Computed values

C3Si7 (Cm), +1.6% biaxial strain in the (001) plane by r²SCAN -> calculated band gap 0.00 eV
Mg2Cd5O7 (Imm2) by HSE -> calculated band gap 1.69 eV
VPd3 (Pm-3m), +0.5% biaxial strain in the (001) plane by GGA-PBEsol -> calculated band gap 0.00 eV
MgTe (F-43m), at 4.5 GPa by WC -> calculated band gap 2.55 eV [observed: MgTe (F-43m) at ambient pressure: band gap 3.5 eV (quoted in the Experimental column of Table 1)]
Hf-Zr-Zn compound HfZr3Zn8 (P3m1) by GGA-PBEsol -> calculated band gap 0.00 eV
Hf2CSe MAX phase, +2.4% isotropic strain within the (0001) plane by GGA-PBEsol -> calculated band gap 0.00 eV
Hf-Pd-Ga compound Hf6PdGa2 (P-62m) by HSE -> calculated band gap 0.00 eV
Sc6CSb (R-3), on the lattice of Ti6CSb by HISS -> calculated band gap 0.00 eV
gold copper sulfide AuCu2S2 (I4/mmm) by r2SCAN+D3(BJ) -> calculated band gap 0.00 eV
tin tantalum oxide Sn2Ta2O7 (C2/m) by LAK -> calculated band gap 2.12 eV
NiFe3O6 (Cmmm), -1.5% uniaxial strain along [001] by MS0 -> calculated band gap 0.00 eV
KAlSeS (P-1), 71% unlike-species pairs, P-1 ordering by PBE0 -> calculated band gap 4.77 eV
Ag2MgSiO4 (I-4), keeping the Ag2CdSiO4 lattice by HSE -> calculated band gap 2.28 eV
barium cadmium phosphide BaCd2P2 (P-3m1), +3% isotropic strain within the (11-20) plane by HSE06@PBE -> calculated band gap 1.08 eV [observed: unstrained BaCd2P2 (P-3m1): band gap 1.46 eV (powder, photoluminescence)]
Sc3O (P6322), +1.5% biaxial strain in the (0001) plane, other dimensions held by WC -> calculated band gap 0.00 eV
iron silver oxide FeAgO4 (I-4), +1.6% isotropic strain within the (100) plane by HSE (remark: doubtful) -> calculated band gap 0.63 eV
C8H6N2O2S4 (P-1) by r2SCAN+rVV10 -> calculated band gap 1.40 eV
Co-Pd-Pt compound Co2Pd2Pt3 (Imm2) by HSE -> calculated band gap 0.00 eV
tungsten titanium iridium oxide WTi2IrO8 (Cmm2), pressure: 20 GPa by DFT-LDA -> calculated band gap 0.00 eV
NbRh4Al (F-43m) by GGA-PBEsol -> calculated band gap 0.00 eV
zirconium titanium cobalt silicide Zr2TiCo2Si3 (Cmc21), +2% biaxial strain parallel to (001), zero out-of-plane strain by BEEF-vdW -> calculated band gap 0.00 eV
CO2 (Pbcn), at 1.5 GPa by HSE06+D3 -> calculated band gap 8.44 eV
Mo-Ir compound MoIr3 (P63/mmc), -1.5% biaxial strain parallel to (0001), zero out-of-plane strain by WC -> calculated band gap 0.00 eV
Mn-Pd-Pt-Ni compound Mn3Pd3Pt2Ni2 (P4mm) by HSE (remark: doubtful: it relaxed to a cell whose proportions differ from the given one's by over 8%) -> calculated band gap 0.00 eV
barium strontium thallium iodide BaSrTl2I6 (R3), uniaxial strain ∥ [0001]: +3% by r²SCAN -> calculated band gap 3.83 eV
cesium lead hydride CsPbH (P21/m) by LMBJ -> calculated band gap 0.71 eV
Mn-Pt-Ni compound MnPt4Ni4 (I4/mmm) by AM05 -> calculated band gap 0.00 eV
Pb7S2SeTe4 (R3m) by HSE -> calculated band gap 0.93 eV
In4SnS4 (Pa-3) by GGA-PBEsol -> calculated band gap 1.31 eV
BaLa5O8 (I-4) by HSE -> calculated band gap 0.00 eV
YScN2 (C2), +1% biaxial strain in the (010) plane by vdW-DF-cx (remark: doubtful: the gap is so narrow that the bands may be crossed or inverted) -> calculated band gap 0.03 eV
Pt-Ga-Sn compound Pt6GaSn (Fm-3m), pressure: 9 GPa by r²SCAN -> calculated band gap 0.00 eV